DFT results

crystal & space group & system & functional & calculated band gap [eV] & observed \\
\hline
tetragonal cerium ditelluride & No. 129 & - & DFT (PBE) & 0.00 & - \\
cubic IrPS & No. 198 & start: r²SCAN & GW (G0W0@r2SCAN) & 2.50 & - \\
CsAg2AuTe2 & P-1, no. 2 & start: r²SCAN & GW (G0W0@r2SCAN) & 1.62 & - \\
orthorhombic technetium mononitride & No. 44 & - & r2SCAN meta-GGA & 0.00 & - \\
monoclinic Cu$_2$ZrTe$_3$ & No. 12 & - & HSE06 hybrid DFT & 0.38 & - \\
rhombohedral YSc(OH)$_6$ & No. 148 & - & DD-r2SCANH with spin-orbit coupling & 8.83 & - \\
rhombohedral BiSn$_4$AsTe$_4$ & No. 166 & - & r2SCAN+rVV10 & 0.00 & - \\
hexagonal ThAu$_2$ & No. 191 & - & r2SCAN meta-GGA & 0.00 & - \\
orthorhombic Ba$_2$SiSe$_4$ & No. 62 & - & HSEsol & 3.04 & - \\
Tl2HgI4 & Pnma & - & r2SCAN+rVV10 & 2.18 & - \\
orthorhombic Li$_5$CuS$_3$ & No. 66 & - & HSE06 hybrid DFT & 3.43 & - \\
trigonal Ru$_2$CuBe$_3$ & No. 164 & - & r2SCAN meta-GGA & 0.00 & - \\
orthorhombic barium zinc oxysulfide & No. 63 & start: r²SCAN & GW (G0W0@r2SCAN) & 3.87 & band gap = 3.9 eV (powder, diffuse reflectance) \\
triclinic RbTlSn$_2$Po$_6$ & No. 1 & - & r2SCAN meta-GGA & 0.52 & - \\
hexagonal GaAsO$_3$ & No. 182 & - & r2SCAN+rVV10 & 4.07 & - \\
cubic copper diselenide & No. 205 & - & HSE06 hybrid DFT & 0.00 & band gap = 0 eV (a metal, no gap) \\